Relaxed structures from a DFT study of Fe on Bi's site in Bi2Te3 (R-3m)

They can include metastable forms and reference structures, such as a clean host or a free molecule. Learned potentials proposed many of the starting structures, and made any amorphous part.

A periodic cell (Bi19FeTe30, charge -2, atomic moments summing to 2.9 μB), relaxed in r2SCAN+rVV10 with forces of up to 0.11 eV/Å left:
50
Lattice="-10.9873 3.8061 0 -2.1975 6.3435 -10.4599 -2.1975 -8.8809 -10.4599" pbc="T T T"
Bi -13.165 -0.027 -18.871
Bi -8.716 0.041 -18.893
Te -13.152 2.495 -17.158
Te -10.96 -1.288 -17.148
Te -6.574 -1.298 -17.14
Te -13.144 -2.484 -14.259
Te -8.729 -2.49 -14.256
Te -4.351 -2.496 -14.279
Te -6.539 1.317 -14.268
Te -10.942 1.31 -14.243
Te -13.155 5.115 -14.233
Te -8.827 5.066 -14.219
Bi -10.949 -3.787 -12.527
Bi -6.533 -3.803 -12.498
Bi -13.125 0.028 -12.516
Bi -8.696 -0.002 -12.483
Bi -4.371 -0.001 -12.518
Bi -6.604 3.829 -12.503
Bi -13.196 7.637 -12.525
Bi -11.027 3.749 -12.438
Te -8.768 -5.083 -10.487
Te -10.959 -1.26 -10.495
Te -6.544 -1.289 -10.502
Te -8.794 2.542 -10.457
Te -4.387 2.528 -10.468
Te -10.984 6.345 -10.454
Te -6.58 6.333 -10.472
Te -4.372 -4.918 -10.392
Te -2.345 -1.343 -10.325
Bi -2.142 -6.321 -8.401
Bi -8.676 -2.566 -8.419
Bi -11.031 1.229 -8.394
Bi -6.549 1.183 -8.385
Bi -2.232 1.196 -8.387
Bi -4.371 5.048 -8.411
Bi -8.782 5.051 -8.407
Fe -4.184 -2.627 -8.259
Te -6.349 -3.739 -6.915
Te -4.407 -0.339 -6.869
Te -2.288 -3.823 -6.755
Te -8.79 -0.068 -6.667
Te -11.011 3.746 -6.654
Te -6.588 3.737 -6.671
Te -2.208 3.75 -6.665
Te -2.2 -1.187 -3.779
Te -4.345 2.546 -3.808
Te -8.758 2.576 -3.809
Bi -6.592 1.254 -2.045
Bi -2.163 1.357 -2.008
Te -10.964 3.8 -0.023

A periodic cell (Bi19FeTe30, charge -2, atomic moments summing to 2.9 μB), relaxed in r2SCAN+rVV10 with forces of up to 0.28 eV/Å left:
50
Lattice="-10.9873 3.8061 0 -2.1975 6.3435 -10.4599 -2.1975 -8.8809 -10.4599" pbc="T T T"
Bi -13.193 0.003 -18.883
Bi -8.762 0.042 -18.894
Te -10.992 -1.286 -17.166
Te -13.191 2.521 -17.159
Te -6.603 -1.283 -17.144
Te -13.173 -2.482 -14.273
Te -8.761 -2.472 -14.267
Te -4.367 -2.481 -14.291
Te -6.568 1.34 -14.296
Te -13.177 5.146 -14.267
Te -8.821 5.099 -14.271
Te -10.958 1.315 -14.235
Bi -10.978 -3.781 -12.541
Bi -6.558 -3.79 -12.514
Bi -13.155 0.03 -12.514
Bi -8.719 0.007 -12.497
Bi -4.396 0.017 -12.538
Bi -11.06 3.786 -12.454
Bi -6.636 3.853 -12.535
Bi -13.214 7.651 -12.532
Te -8.788 -5.069 -10.5
Te -10.98 -1.257 -10.511
Te -6.509 -1.313 -10.471
Te -8.803 2.572 -10.496
Te -4.406 2.554 -10.489
Te -6.601 6.349 -10.495
Te -10.988 6.375 -10.482
Te -4.406 -4.847 -10.362
Te -2.281 -1.276 -10.444
Bi -2.193 -6.305 -8.42
Bi -8.724 -2.567 -8.423
Bi -11.061 1.25 -8.426
Bi -6.589 1.193 -8.418
Bi -2.263 1.209 -8.415
Bi -8.806 5.058 -8.425
Bi -4.399 5.066 -8.429
Fe -4.433 -2.653 -8.311
Te -6.466 -3.781 -6.85
Te -2.377 -3.754 -6.873
Te -4.434 -0.319 -6.933
Te -8.815 -0.05 -6.689
Te -11.032 3.763 -6.677
Te -6.606 3.754 -6.686
Te -2.229 3.764 -6.686
Te -2.204 -1.169 -3.798
Te -8.772 2.588 -3.827
Te -4.362 2.566 -3.837
Bi -6.609 1.261 -2.085
Bi -2.202 1.356 -2.04
Te -10.989 3.817 -0.041

A periodic cell (Bi19FeTe30, charge +1, atomic moments summing to 3.7 μB), relaxed in r2SCAN+rVV10 with forces of up to 0.21 eV/Å left:
50
Lattice="-10.9873 3.8061 0 -2.1975 6.3435 -10.4599 -2.1975 -8.8809 -10.4599" pbc="T T T"
Te -4.407 -2.533 -20.91
Bi -8.751 -0.039 -18.959
Bi -13.171 0.016 -18.845
Te -13.2 2.541 -17.153
Te -6.603 -1.287 -17.141
Te -10.959 -1.247 -17.116
Te -13.169 -2.514 -14.286
Te -8.765 -2.502 -14.278
Te -4.359 -2.477 -14.273
Te -10.912 1.294 -14.205
Te -6.569 1.283 -14.245
Te -13.174 5.092 -14.232
Te -8.801 5.073 -14.224
Bi -6.568 -3.838 -12.561
Bi -13.194 -0.046 -12.56
Bi -10.98 -3.8 -12.511
Bi -8.808 0.001 -12.541
Bi -4.397 0.012 -12.461
Bi -6.556 3.792 -12.51
Bi -10.941 3.877 -12.486
Bi -13.212 7.609 -12.527
Te -4.403 -5.13 -10.56
Te -8.785 -5.067 -10.488
Te -10.977 -1.279 -10.476
Te -8.783 2.545 -10.406
Te -4.405 2.526 -10.424
Te -11.01 6.331 -10.423
Te -6.603 6.322 -10.432
Te -6.3 -1.436 -10.232
Te -2.497 -1.404 -10.179
Bi -2.228 -6.374 -8.51
Fe -4.399 -2.278 -8.468
Bi -8.75 -2.505 -8.415
Bi -11.037 1.293 -8.412
Bi -8.805 5.065 -8.37
Bi -4.396 5.054 -8.362
Bi -6.601 1.259 -8.337
Bi -2.22 1.268 -8.317
Te -6.205 -3.615 -7.044
Te -2.613 -3.618 -7.035
Te -4.418 -0.159 -6.715
Te -8.854 -0.05 -6.629
Te -11.016 3.749 -6.615
Te -6.613 3.767 -6.621
Te -2.198 3.802 -6.619
Te -2.19 -1.313 -3.843
Te -4.397 2.533 -3.824
Te -8.778 2.557 -3.784
Bi -6.607 1.301 -2.007
Bi -2.202 1.301 -2.046

A periodic cell (Bi19FeTe30, atomic moments summing to 4.4 μB), relaxed in r2SCAN+rVV10 with forces of up to 0.11 eV/Å left:
50
Lattice="-10.9873 3.8061 0 -2.1975 6.3435 -10.4599 -2.1975 -8.8809 -10.4599" pbc="T T T"
Bi -8.756 0.003 -18.909
Bi -13.18 0.005 -18.847
Te -10.974 -1.264 -17.121
Te -6.603 -1.295 -17.128
Te -13.177 2.53 -17.136
Te -13.17 -2.498 -14.252
Te -8.76 -2.493 -14.257
Te -4.356 -2.481 -14.275
Te -10.923 1.3 -14.204
Te -6.573 1.32 -14.249
Te -13.179 5.113 -14.237
Te -8.823 5.079 -14.217
Bi -10.976 -3.796 -12.505
Bi -6.571 -3.799 -12.532
Bi -13.165 0.002 -12.528
Bi -8.761 0.007 -12.498
Bi -4.397 0.023 -12.5
Bi -11.018 3.828 -12.45
Bi -6.603 3.825 -12.491
Bi -13.201 7.634 -12.5
Te -2.206 -8.873 -10.456
Te -8.784 -5.074 -10.477
Te -10.98 -1.27 -10.475
Te -4.395 -4.93 -10.398
Te -6.418 -1.379 -10.363
Te -4.404 2.532 -10.44
Te -8.788 2.55 -10.432
Te -10.997 6.344 -10.431
Te -6.601 6.344 -10.439
Te -2.363 -1.336 -10.318
Fe -4.417 -2.514 -8.525
Bi -2.205 -6.336 -8.437
Bi -8.748 -2.532 -8.432
Bi -6.608 1.217 -8.392
Bi -2.228 1.222 -8.385
Bi -11.04 1.275 -8.411
Bi -8.792 5.062 -8.372
Bi -4.393 5.051 -8.38
Te -6.345 -3.69 -6.946
Te -2.465 -3.692 -6.928
Te -4.426 -0.307 -6.857
Te -8.838 -0.052 -6.655
Te -6.601 3.738 -6.639
Te -11.016 3.761 -6.633
Te -2.21 3.766 -6.646
Te -2.201 -1.218 -3.785
Te -4.38 2.544 -3.815
Te -8.777 2.564 -3.789
Bi -6.599 1.282 -2.034
Bi -2.198 1.314 -2.034

A periodic cell (Bi19FeTe30, charge +2, atomic moments summing to 3.1 μB), relaxed in r2SCAN+rVV10:
50
Lattice="-10.9873 3.8061 0 -2.1975 6.3435 -10.4599 -2.1975 -8.8809 -10.4599" pbc="T T T"
Te -4.404 -2.538 -20.902
Bi -8.724 -0.052 -18.954
Bi -13.15 0.005 -18.831
Te -13.186 2.537 -17.159
Te -6.583 -1.29 -17.139
Te -10.935 -1.245 -17.111
Te -13.173 -2.517 -14.288
Te -8.765 -2.511 -14.269
Te -4.368 -2.497 -14.29
Te -10.932 1.288 -14.228
Te -6.568 1.292 -14.249
Te -13.185 5.094 -14.239
Te -8.82 5.093 -14.212
Bi -6.562 -3.841 -12.564
Bi -13.205 -0.045 -12.575
Bi -8.82 0.013 -12.567
Bi -10.988 -3.791 -12.5
Bi -4.401 -0.011 -12.488
Bi -6.577 3.792 -12.515
Bi -10.964 3.866 -12.507
Bi -13.23 7.605 -12.536
Te -8.78 -5.066 -10.476
Te -4.387 -5.092 -10.53
Te -10.966 -1.261 -10.47
Te -8.791 2.542 -10.398
Te -4.415 2.518 -10.436
Te -11.025 6.322 -10.426
Te -6.608 6.339 -10.425
Te -6.316 -1.438 -10.248
Te -2.466 -1.397 -10.205
Bi -2.214 -6.379 -8.512
Fe -4.385 -2.292 -8.468
Bi -8.743 -2.504 -8.409
Bi -11.037 1.295 -8.404
Bi -6.608 1.26 -8.352
Bi -2.208 1.274 -8.334
Bi -4.381 5.043 -8.349
Bi -8.798 5.07 -8.342
Te -6.223 -3.618 -7.026
Te -2.585 -3.634 -7.005
Te -4.416 -0.174 -6.721
Te -8.853 -0.032 -6.635
Te -11.016 3.756 -6.62
Te -6.61 3.757 -6.618
Te -2.181 3.792 -6.619
Te -2.22 -1.279 -3.826
Te -4.408 2.509 -3.827
Te -8.795 2.562 -3.778
Bi -6.611 1.315 -2
Bi -2.203 1.319 -2.03

A periodic cell (Bi37FeTe57, charge -1, atomic moments summing to 3.7 μB), relaxed in r2SCAN+rVV10:
95
Lattice="-4.3949 10.1496 -10.4599 -15.3822 3.8061 0 -4.3949 12.687 10.4599" pbc="T T T"
Bi -17.595 12.683 -8.44
Bi -13.195 12.694 -8.437
Bi -8.801 12.693 -8.444
Te -13.162 15.235 -6.758
Te -4.396 7.599 -6.743
Te -15.381 11.414 -6.743
Te -10.987 11.421 -6.743
Te -6.597 11.417 -6.745
Te -17.576 15.226 -6.746
Te -8.784 15.238 -6.746
Te -10.989 6.359 -3.726
Te -6.584 6.357 -3.714
Te -17.583 10.159 -3.723
Te -13.181 10.167 -3.729
Te -8.782 10.171 -3.718
Te -4.389 10.168 -3.739
Te -10.931 13.944 -3.692
Te -15.374 13.973 -3.719
Te -6.596 13.967 -3.72
Te -17.579 17.774 -3.71
Te -13.197 17.758 -3.745
Te -8.787 17.778 -3.731
Bi -13.185 5.081 -2.036
Bi -8.777 5.09 -2.028
Bi -4.382 5.159 -1.966
Bi -15.368 8.884 -2.036
Bi -10.971 8.898 -2.029
Bi -6.564 8.906 -2.018
Bi -17.559 12.697 -2.035
Bi -13.152 12.7 -2.02
Bi -8.719 12.667 -1.967
Bi -19.771 16.507 -2.028
Bi -15.412 16.479 -1.978
Bi -10.978 16.495 -2.023
Bi -6.594 16.506 -2.024
Bi -17.578 20.32 -2.024
Bi -13.181 20.287 -2.035
Bi -8.798 20.314 -2.036
Te -0.006 0.009 0.003
Te -10.99 3.811 -0.003
Te -6.595 3.819 -0.005
Te -2.196 3.814 -0.007
Te -13.184 7.614 -0.008
Te -8.785 7.62 -0.013
Te -15.375 11.414 -0.022
Te -10.977 11.417 -0.003
Te -17.678 15.17 0.044
Te -13.18 15.221 0.001
Te -8.797 15.221 0.001
Te -19.784 19.036 -0.006
Te -15.394 19.043 0.005
Te -10.989 19.03 0.008
Te -21.985 22.839 -0.001
Te -17.586 22.839 0.005
Te -13.194 22.835 0.005
Te -4.394 7.787 0.071
Te -6.454 11.336 0.075
Fe -4.435 10.118 1.898
Bi -10.986 6.345 2.021
Bi -15.398 6.359 2.025
Bi -6.57 6.388 2.014
Bi -13.191 10.146 2.026
Bi -8.743 10.144 2.024
Bi -17.607 10.212 2.022
Bi -15.46 13.928 2.027
Bi -11.006 13.936 2.032
Bi -6.572 13.894 2.038
Bi -17.644 17.705 2.033
Bi -13.221 17.742 2.02
Bi -8.798 17.73 2.029
Bi -19.798 21.549 2.031
Bi -15.413 21.553 2.035
Bi -11.008 21.554 2.02
Te -6.39 8.985 3.55
Te -17.82 12.81 3.504
Te -19.79 16.201 3.491
Te -15.393 8.906 3.714
Te -10.968 8.883 3.705
Te -13.208 12.674 3.721
Te -8.784 12.672 3.73
Te -15.404 16.467 3.718
Te -11.002 16.48 3.72
Te -6.585 16.456 3.73
Te -17.599 20.273 3.725
Te -13.193 20.281 3.723
Te -15.398 11.437 6.737
Te -10.989 11.436 6.739
Te -6.606 11.447 6.734
Te -17.592 15.232 6.729
Te -13.189 15.233 6.741
Te -19.787 19.025 6.724
Te -8.797 15.296 6.776
Bi -15.386 13.968 8.432
Bi -10.975 13.976 8.446
Bi -6.596 13.987 8.445

A periodic cell (Bi37FeTe57, charge +1, atomic moments summing to 3.7 μB), relaxed in r2SCAN+rVV10:
95
Lattice="-4.3949 10.1496 -10.4599 -15.3822 3.8061 0 -4.3949 12.687 10.4599" pbc="T T T"
Bi -17.608 12.681 -8.435
Bi -13.209 12.685 -8.44
Bi -8.811 12.672 -8.44
Te -13.17 15.23 -6.76
Te -4.403 7.602 -6.74
Te -15.386 11.41 -6.748
Te -10.991 11.407 -6.747
Te -6.598 11.413 -6.739
Te -17.587 15.223 -6.746
Te -8.783 15.218 -6.747
Te -17.58 10.152 -3.755
Te -4.393 10.164 -3.756
Te -13.175 17.768 -3.772
Te -10.981 6.353 -3.737
Te -6.591 6.353 -3.742
Te -13.165 10.154 -3.741
Te -8.776 10.158 -3.737
Te -15.361 13.954 -3.737
Te -10.969 13.966 -3.71
Te -6.589 13.975 -3.731
Te -17.591 17.775 -3.742
Te -8.789 17.784 -3.733
Bi -15.359 8.876 -2.067
Bi -6.567 8.871 -2.057
Bi -17.563 12.679 -2.078
Bi -8.812 12.716 -2.08
Bi -19.758 16.509 -2.055
Bi -13.171 5.083 -2.047
Bi -8.782 5.085 -2.028
Bi -4.381 5.117 -2.023
Bi -10.961 8.881 -2.034
Bi -13.181 12.661 -2.001
Bi -15.396 16.492 -2.042
Bi -10.955 16.539 -2.004
Bi -6.579 16.519 -2.021
Bi -17.581 20.326 -2.031
Bi -13.177 20.31 -2.046
Bi -8.768 20.327 -2.042
Te -0.01 0.015 -0.002
Te -10.988 3.812 -0.005
Te -6.587 3.828 -0.003
Te -2.203 3.829 -0.009
Te -13.187 7.612 -0.021
Te -8.781 7.619 -0.008
Te -15.385 11.406 -0.042
Te -10.961 11.414 0.002
Te -13.2 15.219 -0.002
Te -8.797 15.205 0.005
Te -19.793 19.032 -0.013
Te -15.403 19.038 -0.012
Te -10.998 19.031 0
Te -21.989 22.838 -0.005
Te -17.591 22.838 -0.008
Te -13.195 22.837 -0.006
Te -4.398 7.784 0.058
Te -17.719 15.141 0.054
Te -6.333 11.252 0.194
Fe -4.433 10.177 1.772
Bi -15.406 6.348 2.025
Bi -11.008 6.338 2.011
Bi -6.59 6.351 2.012
Bi -17.652 10.147 1.966
Bi -13.222 10.147 2.012
Bi -11.022 13.944 2.042
Bi -6.604 13.918 2.033
Bi -15.418 13.976 1.967
Bi -17.611 17.739 2.011
Bi -8.812 17.745 2.028
Bi -13.213 17.759 2.032
Bi -19.804 21.555 2.022
Bi -15.409 21.556 2.023
Bi -11.008 21.566 2.031
Bi -8.792 10.134 2.051
Te -17.952 12.899 3.359
Te -6.334 9.018 3.501
Te -19.786 16.178 3.464
Te -15.425 8.914 3.692
Te -11.003 8.879 3.714
Te -13.243 12.676 3.712
Te -8.803 12.68 3.734
Te -15.406 16.471 3.707
Te -11.011 16.491 3.729
Te -6.599 16.462 3.719
Te -17.599 20.268 3.714
Te -13.199 20.289 3.722
Te -15.407 11.444 6.725
Te -10.995 11.441 6.728
Te -6.594 11.441 6.709
Te -17.589 15.232 6.713
Te -13.189 15.237 6.729
Te -8.801 15.276 6.748
Te -19.781 19.007 6.697
Bi -15.376 13.975 8.42
Bi -10.98 13.971 8.432
Bi -6.579 13.963 8.407

A periodic cell (Bi37FeTe57, charge -2, atomic moments summing to 3 μB), relaxed in r2SCAN+rVV10 with forces of up to 0.11 eV/Å left:
95
Lattice="-4.3949 10.1496 -10.4599 -15.3822 3.8061 0 -4.3949 12.687 10.4599" pbc="T T T"
Bi -17.593 12.686 -8.44
Bi -13.196 12.697 -8.438
Bi -8.803 12.7 -8.445
Te -4.402 7.6 -6.743
Te -15.382 11.419 -6.741
Te -10.99 11.425 -6.744
Te -6.6 11.421 -6.743
Te -17.578 15.227 -6.739
Te -13.168 15.232 -6.745
Te -8.787 15.245 -6.738
Te -10.984 6.36 -3.718
Te -6.579 6.363 -3.705
Te -17.58 10.162 -3.715
Te -13.177 10.167 -3.717
Te -8.78 10.176 -3.713
Te -4.38 10.178 -3.737
Te -10.929 13.95 -3.69
Te -15.373 13.978 -3.707
Te -6.595 13.964 -3.712
Te -17.584 17.769 -3.701
Te -13.205 17.758 -3.738
Te -8.791 17.783 -3.726
Bi -13.185 5.085 -2.024
Bi -8.77 5.086 -2.026
Bi -15.371 8.889 -2.031
Bi -10.964 8.901 -2.018
Bi -6.555 8.916 -2.014
Bi -17.56 12.705 -2.015
Bi -13.14 12.709 -2.017
Bi -19.767 16.497 -2.006
Bi -15.435 16.466 -1.952
Bi -10.995 16.493 -2.021
Bi -6.598 16.499 -2.023
Bi -17.575 20.319 -2.027
Bi -13.196 20.269 -2.033
Bi -8.808 20.316 -2.033
Bi -4.382 5.182 -1.943
Bi -8.696 12.657 -1.939
Te -0.005 0.013 0.009
Te -10.988 3.81 -0.001
Te -6.598 3.819 -0.003
Te -2.195 3.821 0.003
Te -13.185 7.617 -0.002
Te -8.779 7.616 -0.011
Te -15.376 11.419 -0.016
Te -10.981 11.422 0
Te -17.654 15.184 0.029
Te -13.178 15.227 0.006
Te -8.794 15.227 0.006
Te -19.783 19.042 -0.003
Te -15.389 19.045 0.008
Te -10.986 19.034 0.009
Te -21.982 22.846 -0.001
Te -17.587 22.842 0.005
Te -13.191 22.837 0.007
Te -4.399 7.804 0.09
Te -6.466 11.337 0.069
Bi -10.982 6.346 2.024
Bi -15.397 6.362 2.032
Fe -4.467 10.073 2.022
Bi -17.609 10.232 2.034
Bi -13.19 10.154 2.033
Bi -15.466 13.923 2.042
Bi -11.001 13.94 2.033
Bi -6.561 13.879 2.045
Bi -13.224 17.741 2.02
Bi -8.798 17.736 2.028
Bi -19.801 21.55 2.028
Bi -15.416 21.554 2.03
Bi -11.011 21.554 2.018
Bi -6.588 6.413 2.058
Bi -8.738 10.123 2.053
Bi -17.665 17.695 2.051
Te -17.816 12.826 3.537
Te -19.809 16.151 3.512
Te -6.43 8.99 3.607
Te -15.393 8.913 3.719
Te -10.975 8.878 3.717
Te -13.207 12.681 3.726
Te -8.779 12.672 3.736
Te -15.412 16.471 3.724
Te -11.002 16.48 3.724
Te -6.587 16.452 3.725
Te -17.603 20.273 3.724
Te -13.195 20.287 3.725
Te -15.401 11.439 6.736
Te -10.99 11.438 6.74
Te -6.602 11.452 6.735
Te -17.589 15.239 6.736
Te -13.185 15.234 6.738
Te -19.779 19.028 6.733
Te -8.792 15.314 6.787
Bi -15.388 13.965 8.429
Bi -6.6 13.99 8.448
Bi -10.972 13.99 8.451

A periodic cell (Bi37FeTe57, atomic moments summing to 4.4 μB), relaxed in r2SCAN+rVV10 with forces of up to 0.10 eV/Å left:
95
Lattice="-4.3949 10.1496 -10.4599 -15.3822 3.8061 0 -4.3949 12.687 10.4599" pbc="T T T"
Bi -17.612 12.683 -8.436
Bi -13.215 12.687 -8.44
Bi -8.815 12.673 -8.443
Te -13.169 15.225 -6.757
Te -4.403 7.602 -6.733
Te -15.385 11.408 -6.744
Te -10.996 11.408 -6.747
Te -6.603 11.41 -6.739
Te -17.586 15.221 -6.742
Te -8.79 15.213 -6.742
Te -13.175 17.755 -3.761
Te -10.976 6.358 -3.725
Te -6.572 6.363 -3.706
Te -17.573 10.15 -3.727
Te -13.16 10.156 -3.722
Te -8.779 10.168 -3.718
Te -4.388 10.162 -3.737
Te -15.35 13.957 -3.722
Te -10.939 13.952 -3.683
Te -6.589 13.972 -3.713
Te -17.577 17.77 -3.712
Te -8.777 17.778 -3.717
Bi -17.54 12.688 -2.057
Bi -13.166 5.084 -2.042
Bi -8.765 5.088 -2.023
Bi -4.368 5.164 -1.957
Bi -15.347 8.873 -2.042
Bi -10.954 8.887 -2.014
Bi -6.571 8.902 -2.028
Bi -13.151 12.671 -1.989
Bi -8.76 12.693 -2.01
Bi -19.765 16.504 -2.03
Bi -15.388 16.483 -2.02
Bi -10.963 16.522 -2.005
Bi -6.574 16.514 -2.008
Bi -17.562 20.329 -2.024
Bi -13.147 20.31 -2.049
Bi -8.76 20.323 -2.031
Te -15.384 3.817 0.004
Te -10.987 3.81 -0.002
Te -6.586 3.814 -0.008
Te -2.195 3.814 -0.004
Te -13.186 7.608 -0.005
Te -8.78 7.607 -0.001
Te -15.373 11.394 -0.026
Te -10.967 11.413 0.006
Te -13.182 15.213 0.009
Te -8.792 15.214 0.018
Te -19.783 19.032 -0.006
Te -15.386 19.038 -0.002
Te -10.986 19.032 0.007
Te -21.981 22.841 0.003
Te -17.585 22.835 -0.001
Te -13.187 22.83 -0.007
Te -4.394 7.803 0.086
Te -6.411 11.297 0.118
Te -17.697 15.144 0.055
Fe -4.427 10.155 1.827
Bi -15.411 6.349 2.029
Bi -11.006 6.337 2.026
Bi -6.587 6.363 2.019
Bi -13.213 10.138 2.036
Bi -8.773 10.136 2.042
Bi -17.641 10.171 2.001
Bi -15.439 13.945 2.003
Bi -11.02 13.931 2.045
Bi -6.6 13.891 2.006
Bi -17.604 17.724 1.982
Bi -13.209 17.746 2.026
Bi -8.807 17.739 2.039
Bi -19.8 21.548 2.026
Bi -15.415 21.552 2.025
Bi -11.01 21.56 2.025
Te -17.865 12.832 3.441
Te -19.777 16.165 3.443
Te -6.371 8.987 3.526
Te -15.414 8.903 3.711
Te -10.983 8.871 3.716
Te -13.225 12.671 3.725
Te -8.788 12.672 3.734
Te -6.592 16.443 3.712
Te -15.403 16.467 3.705
Te -11.004 16.479 3.731
Te -17.593 20.259 3.711
Te -13.194 20.283 3.718
Te -15.395 11.438 6.746
Te -10.973 11.435 6.735
Te -6.576 11.447 6.716
Te -17.578 15.23 6.724
Te -13.176 15.235 6.736
Te -19.772 19.015 6.706
Te -8.789 15.305 6.776
Bi -15.36 13.976 8.435
Bi -10.955 13.982 8.434
Bi -6.576 13.983 8.418

A periodic cell (Bi37FeTe57, charge -1, atomic moments summing to 3.7 μB), relaxed in r2SCAN+rVV10:
95
Lattice="-4.3949 10.1496 -10.4599 -15.3822 3.8061 0 -4.3949 12.687 10.4599" pbc="T T T"
Bi -17.588 12.69 -8.422
Bi -13.188 12.706 -8.414
Bi -8.794 12.698 -8.426
Te -4.401 7.61 -6.708
Te -15.387 11.424 -6.703
Te -10.99 11.425 -6.707
Te -6.599 11.427 -6.707
Te -17.581 15.236 -6.707
Te -8.787 15.246 -6.704
Te -13.163 15.255 -6.707
Te -10.984 6.345 -3.765
Te -17.58 10.156 -3.756
Te -13.18 10.153 -3.769
Te -8.779 10.159 -3.753
Te -4.387 10.157 -3.768
Te -15.37 13.965 -3.754
Te -6.588 13.956 -3.751
Te -17.575 17.764 -3.751
Te -8.799 17.768 -3.766
Te -6.582 6.35 -3.748
Te -10.939 13.938 -3.731
Te -13.2 17.746 -3.739
Bi -13.189 5.074 -2.053
Bi -15.376 8.873 -2.055
Bi -8.806 20.305 -2.055
Bi -8.784 5.082 -2.042
Bi -4.389 5.147 -1.988
Bi -10.979 8.888 -2.046
Bi -6.575 8.896 -2.03
Bi -17.565 12.698 -2.042
Bi -13.162 12.688 -2.035
Bi -8.733 12.664 -1.99
Bi -19.768 16.499 -2.04
Bi -15.416 16.474 -2.001
Bi -10.984 16.484 -2.032
Bi -6.606 16.504 -2.045
Bi -17.589 20.314 -2.046
Bi -13.192 20.287 -2.049
Te -0.004 0.006 0.002
Te -10.989 3.81 0
Te -6.595 3.818 -0.005
Te -2.197 3.809 -0.009
Te -13.184 7.614 -0.006
Te -8.788 7.617 -0.011
Te -15.375 11.41 -0.018
Te -10.976 11.416 -0.002
Te -17.687 15.165 0.048
Te -13.189 15.222 -0.002
Te -8.798 15.221 0.001
Te -19.786 19.039 -0.007
Te -15.392 19.036 -0.006
Te -10.99 19.031 0.007
Te -21.983 22.839 0
Te -17.587 22.843 0.004
Te -13.194 22.839 0.008
Te -4.39 7.783 0.068
Te -6.454 11.345 0.072
Fe -4.423 10.138 1.919
Bi -15.392 6.363 2.041
Bi -10.978 6.354 2.045
Bi -6.559 6.403 2.038
Bi -8.724 10.148 2.045
Bi -17.605 10.209 2.039
Bi -13.18 10.151 2.049
Bi -15.457 13.944 2.033
Bi -11.002 13.943 2.047
Bi -17.63 17.708 2.037
Bi -8.792 17.74 2.043
Bi -13.21 17.751 2.035
Bi -19.789 21.558 2.045
Bi -15.408 21.555 2.044
Bi -11 21.563 2.036
Bi -6.569 13.905 2.052
Te -17.808 12.811 3.538
Te -19.787 16.232 3.522
Te -6.38 9 3.561
Te -15.396 8.91 3.754
Te -10.963 8.892 3.754
Te -13.218 12.69 3.754
Te -8.788 12.682 3.765
Te -15.407 16.48 3.752
Te -11.001 16.489 3.758
Te -6.59 16.47 3.761
Te -17.602 20.276 3.756
Te -13.196 20.295 3.757
Te -15.402 11.43 6.69
Te -10.989 11.427 6.7
Te -6.598 11.419 6.694
Te -17.59 15.222 6.689
Te -13.187 15.223 6.702
Te -8.793 15.274 6.738
Te -19.782 19.008 6.685
Bi -15.393 13.962 8.412
Bi -10.984 13.973 8.43
Bi -6.601 13.969 8.424

A periodic cell (Bi37FeTe57, charge +1, atomic moments summing to 3.8 μB), relaxed in r2SCAN+rVV10:
95
Lattice="-4.3949 10.1496 -10.4599 -15.3822 3.8061 0 -4.3949 12.687 10.4599" pbc="T T T"
Bi -17.581 12.692 -8.42
Bi -13.183 12.703 -8.418
Bi -8.795 12.697 -8.429
Te -4.4 7.609 -6.709
Te -15.382 11.418 -6.711
Te -10.989 11.417 -6.71
Te -6.599 11.426 -6.713
Te -17.58 15.236 -6.704
Te -8.785 15.246 -6.717
Te -13.156 15.252 -6.709
Te -10.994 6.34 -3.774
Te -6.598 6.348 -3.762
Te -17.585 10.147 -3.774
Te -13.191 10.146 -3.778
Te -8.787 10.149 -3.766
Te -4.398 10.147 -3.786
Te -15.373 13.955 -3.776
Te -6.596 13.956 -3.77
Te -13.201 17.742 -3.757
Te -17.583 17.764 -3.779
Te -8.811 17.774 -3.778
Te -10.941 13.936 -3.74
Bi -13.196 5.067 -2.062
Bi -15.387 8.862 -2.07
Bi -11.002 8.876 -2.055
Bi -6.595 8.877 -2.061
Bi -17.574 12.689 -2.074
Bi -19.777 16.496 -2.07
Bi -6.61 16.507 -2.063
Bi -17.599 20.315 -2.069
Bi -13.2 20.298 -2.054
Bi -8.803 20.306 -2.059
Bi -8.805 5.077 -2.044
Bi -4.398 5.112 -2.025
Bi -13.185 12.673 -2.035
Bi -8.777 12.677 -2.042
Bi -15.407 16.481 -2.045
Bi -10.984 16.497 -2.031
Te -0.007 0.007 -0.003
Te -10.991 3.811 -0.002
Te -6.596 3.82 -0.01
Te -2.205 3.808 -0.013
Te -13.184 7.611 -0.011
Te -8.793 7.62 -0.015
Te -15.376 11.409 -0.036
Te -10.981 11.416 -0.009
Te -13.201 15.225 -0.014
Te -8.796 15.214 -0.002
Te -19.792 19.04 -0.031
Te -15.405 19.033 -0.025
Te -10.993 19.03 -0.005
Te -21.988 22.839 -0.01
Te -17.591 22.845 -0.014
Te -13.197 22.838 -0.004
Te -4.393 7.781 0.069
Te -6.401 11.311 0.11
Te -17.72 15.142 0.057
Fe -4.435 10.172 1.842
Bi -15.384 6.365 2.042
Bi -10.977 6.358 2.046
Bi -6.565 6.387 2.018
Bi -17.61 10.19 2.012
Bi -13.189 10.156 2.042
Bi -8.742 10.163 2.032
Bi -6.579 13.918 2.02
Bi -15.441 13.958 2.007
Bi -11.007 13.951 2.041
Bi -17.603 17.725 2.002
Bi -13.198 17.764 2.032
Bi -8.788 17.751 2.037
Bi -19.781 21.559 2.035
Bi -15.401 21.563 2.032
Bi -10.991 21.574 2.038
Te -6.358 9.019 3.519
Te -17.85 12.835 3.475
Te -19.779 16.219 3.505
Te -15.403 8.913 3.748
Te -10.965 8.901 3.747
Te -13.228 12.691 3.745
Te -15.408 16.484 3.734
Te -6.585 16.469 3.743
Te -17.597 20.268 3.739
Te -13.198 20.301 3.749
Te -8.792 12.694 3.751
Te -11.005 16.498 3.75
Te -15.415 11.439 6.671
Te -10.989 11.431 6.687
Te -6.607 11.416 6.684
Te -17.597 15.225 6.672
Te -13.196 15.232 6.689
Te -8.798 15.269 6.722
Te -19.786 19.002 6.672
Bi -15.405 13.965 8.396
Bi -11.005 13.969 8.418
Bi -6.599 13.953 8.409
